{"compound": "tetragonal strontium molybdate", "method": "r2SCANh", "electronic part of the relative permittivity (εel)": 3.35}
{"compound": "CsCl-type CsBr", "space_group": "Pm-3m", "method": "PBE+D3", "electronic part of the relative permittivity (εel)": 3.05, "experimental value": "electronic permittivity 2.83"}
{"compound": "triclinic silver dimolybdate", "method": "BLYP", "remark": "it relaxed far from the starting structure", "electronic part of the relative permittivity (εel)": 5.01}
{"compound": "monoclinic aluminum molybdate", "method": "GGA-PBEsol", "electronic part of the relative permittivity (εel)": 3.18}
{"compound": "rock-salt potassium bromide", "system": "at the r2SCAN+rVV10 geometry", "method": "HSE", "remark": "on the structure from r²SCAN+rVV10", "electronic part of the relative permittivity (εel)": 2.45, "experimental value": "electronic permittivity 2.33 (NaCl structure, square of refractive index)"}
{"compound": "columbite magnesium niobate", "method": "HSE06+D3", "electronic part of the relative permittivity (εel)": 4.30}
{"compound": "rock-salt cobalt(II) oxide", "system": "at the r2SCAN-D3 optimized geometry", "method": "HSE", "remark": "D3 may have made this false; on the structure from r²SCAN+D3", "electronic part of the relative permittivity (εel)": 4.92, "experimental value": "electronic permittivity 4.98 (295 K, infrared reflectivity)"}
{"compound": "BN", "space_group": "F-43m", "system": "on the r2SCAN structure", "method": "r2SCAN with independent particles and HSE06's gap", "electronic part of the relative permittivity (εel)": 4.19, "experimental value": "electronic permittivity 4.5 (cubic, 300 K)"}
{"compound": "orthoferrite TmFeO3", "method": "HSEsol", "electronic part of the relative permittivity (εel)": 5.01}
{"compound": "chalcopyrite zinc silicon arsenide", "method": "r²SCAN", "electronic part of the relative permittivity (εel)": 10.9, "experimental value": "electronic permittivity 10.475 (along c)"}
{"compound": "rock-salt europium selenide", "method": "HSE06+D3", "electronic part of the relative permittivity (εel)": 6.77, "experimental value": "electronic permittivity 5"}
{"compound": "Sr2CuO2Br2", "space_group": "I4/mmm", "method": "HSEsol", "electronic part of the relative permittivity (εel)": 3.96}
{"compound": "cubic germanium telluride", "method": "RPBE", "electronic part of the relative permittivity (εel)": 69.1, "experimental value": "GeTe (R3m): electronic permittivity 36 (295 K)"}
{"compound": "Ho-211 (CuHo2BaO5)", "method": "HSE", "electronic part of the relative permittivity (εel)": 4.19}
{"compound": "natisite-type TiLi2GeO5", "method": "RPBE", "electronic part of the relative permittivity (εel)": 3.60}
{"compound": "zinc-blende AlP", "space_group": "F-43m", "method": "r2SCANh", "electronic part of the relative permittivity (εel)": 7.06, "experimental value": "electronic permittivity 7.5 (sphalerite, derived from refractive index measurements)"}
{"compound": "strontium nitrate (Sr(NO3)2)", "space_group": "Pa-3", "method": "PBE+D3", "electronic part of the relative permittivity (εel)": 2.55, "experimental value": "electronic permittivity 2.46"}
{"compound": "strontium azide (Sr(N3)2)", "space_group": "Fddd", "method": "PBE+D3", "electronic part of the relative permittivity (εel)": 2.95}
{"compound": "cubic SrF2", "space_group": "Fm-3m", "method": "revPBE+D3", "electronic part of the relative permittivity (εel)": 2.20, "experimental value": "electronic permittivity 2.07 (fluorite, 80 K)"}
{"compound": "SrGa2S4", "space_group": "Fddd", "method": "r2SCAN+D3", "electronic part of the relative permittivity (εel)": 4.90}
{"compound": "potassium nitrate phase II", "method": "PBE0", "electronic part of the relative permittivity (εel)": 1.98}
{"compound": "1:2 ordered perovskite barium magnesium tantalate", "method": "HSE", "electronic part of the relative permittivity (εel)": 4.06}
{"compound": "rock-salt rubidium fluoride", "space_group": "Fm-3m", "method": "HSE06+D3", "electronic part of the relative permittivity (εel)": 2.02, "experimental value": "electronic permittivity 1.96"}
{"compound": "B1 barium selenide", "method": "BLYP", "electronic part of the relative permittivity (εel)": 4.95, "experimental value": "electronic permittivity 4.97 (rock-salt)"}